DFT results

Formula, Space group, System, Theory, Result, expt.
Au2Cu2In, No. 156, -, PBEsol, E_f 0.1 eV atom⁻¹, -
TiVFe2, P4/mmm, -, LDA, electronic DOS in a window of about ±0.2 eV centered on the Fermi energy 1.070 states/eV per atom; average electron speed at the Fermi level 2.175 10⁵ m/s; spin polarization near the Fermi level 43.03 %; maximum local spin moment 0.356 μB, -
HfSiO4, No. 65, -, HSE06@PBE, computed direct band gap 3.781 eV, -
thiogallate-type CdAl2S4, -, biaxially strained by -1.2% in the (110) plane, r²SCAN, V/N 22 Å³ per atom, unstrained CdAl2S4 (I-4): volume = 22.82 Å³/atom (diffraction)
ZnGeN2, P-6m2, at 8 GPa, PBE+D3(BJ), a 3.208 angstrom; c 5.298 angstrom; theoretical density 5.839 g/cm3; average nearest-neighbor distance ⟨d_NN⟩ 1.852 angstrom; smallest first-neighbour distance of zinc 1.852 angstrom; longest Zn bond length in the first coordination shell 1.852 angstrom, -
Au3Ag2In2Bi3, No. 12, -, PBEsol, E_f 0.0 eV atom⁻¹, -
MnFePdNi5, No. 38, -, PET-OMat-S (machine-learned potential), lowest zone-centre optic mode frequency (negative when imaginary) 131.2 cm^-1, -
HfRu2IrO8, C2/m, +2.4% uniaxial strain along [100], SCAN, computed E_gap 0.0 eV, -